Computed values

* AgCa2 [I4/mmm, No. 139]: BLYP (remark: doubtful: it includes the strain energy of another functional's geometry) formation energy -0.33 eV per atom
* UGa3 [Pm-3m]: DFT-LDA formation energy -0.17 eV per atom; vs lab value: formation enthalpy -153 kJ/mol (298.15 K, liquid gallium solution calorimetry)
* Hg2Sn2S3Te [P4mm]: r2SCAN-L (remark: doubtful: it includes the strain energy of another functional's geometry) formation energy -0.22 eV per atom
* Ni2In-type NiMnSi: GGA-PBEsol formation energy -0.49 eV per atom
* PdTa [P4/nmm, No. 129]: BLYP formation energy -0.35 eV per atom
* Hg2Zn3SeTe4 [R3m, No. 160]: SevenNet-0 (machine-learned potential) formation energy -0.37 eV per atom
* AlSb [Cmcm]: r²SCAN (remark: doubtful: it relaxed to a cell whose proportions differ from the given one's by over 8%) formation energy 0.00 eV per atom; vs lab value: AlSb (zincblende, F-43m): formation enthalpy -50.2 kJ/mol (300 K)
* Pt2Fe3Rh2Ir [Fmmm, No. 69]: GGA-PBEsol formation energy -0.10 eV per atom
* Ti2NbO6 [P312, No. 149]: GGA-PBEsol formation energy -2.92 eV per atom
* NiSi2P3 [Cm, No. 8], ordered variant in Cm: r²SCAN formation energy -0.27 eV per atom
* GaAlN2 [P3m1], P3m1 order with 38% unlike pairs: PET-OMAD-S (machine-learned potential) formation energy -1.05 eV per atom
* BiCa5PO2 [Cm, No. 8]: PBEsol+D3(BJ) (remark: doubtful: it includes the strain energy of another functional's geometry) formation energy -1.99 eV per atom
* W4Ta3 [R3m, No. 160]: rSCAN (remark: doubtful: it includes the strain energy of another functional's geometry) formation energy -0.08 eV per atom
* AlCdF5 [Immm, No. 71]: RPA@r2SCAN formation energy -3.19 eV per atom
* Ru3VNbGe2 [R3m, No. 160]: GGA-PBEsol formation energy -0.41 eV per atom
* KP6 [Pm-3m, No. 221]: DFT-LDA formation energy 0.47 eV per atom
* Pt2ZrS3Se3 [P3m1, No. 156]: HSE06+D3(BJ) (remark: doubtful: it includes the strain energy of another functional's geometry) formation energy -0.82 eV per atom
* WPt2S4Se2 [P3m1]: HSE (remark: doubtful: it includes the strain energy of another functional's geometry) formation energy -0.37 eV per atom
* TiSnPb2O6 [P4/mmm, No. 123]: r²SCAN formation energy -2.07 eV per atom
* TaRuO4 [P2/c, No. 13]: HSE (remark: doubtful: it includes the strain energy of another functional's geometry) formation energy -2.07 eV per atom
* ScLaMgO4 [Aem2, No. 39]: r²SCAN formation energy -3.41 eV per atom
* Cu4La2P3 [I-4m2, No. 119]: MACE-MPA-0 (machine-learned potential) formation energy -0.73 eV per atom
* W4TaS9Te [R3m, No. 160]: BEEF-vdW (remark: doubtful: it includes the strain energy of another functional's geometry) formation energy -0.76 eV per atom
* MgSb4O8 [P-1]: HSE formation energy -1.39 eV per atom